Calculated properties

[DFT-PBEsol] Ba4Cu2S5O [C2/m]: calculated smallest direct gap = 0.410 eV
[CHGNet 0.3.0+D3(BJ) (machine-learned potential)] 2H-GaS, -0.75% strain applied along the [11-20] axis: volume = 21 Å³/atom [experiment: unstrained GaS (P63/mmc): volume = 21.57 Å³/atom (diffraction)]
[DFT-PBEsol] Hf3Zr2N4 [C2/m], -1.2% isotropic strain within the (001) plane: volume = 13 Å³/atom
[DFT-PBEsol] Ag3AuIn8 [I4/m] (remark: doubtful): density of states within about 0.4 eV of the Fermi level = 0.357 states/eV per atom
[DFT-r2SCAN] PbSnBeSe3 [I4mm] (remark: doubtful: the gap is so narrow that the bands may be crossed or inverted): calculated smallest direct gap = 0.679 eV
[GAM] CsMg2I5 [C2]: calculated band gap = 3.2 eV
[DFT-r2SCAN] zircon-type LuVO4, -1.5% isotropic strain within the (001) plane (remark: doubtful): hole mass (harmonic mean over directions) = 6.350 m_e
[optB86b-vdW] Hf3PtSe8 [P-3m1] (remark: doubtful: it includes the strain energy of another functional's geometry): formation energy = -1.1 eV/atom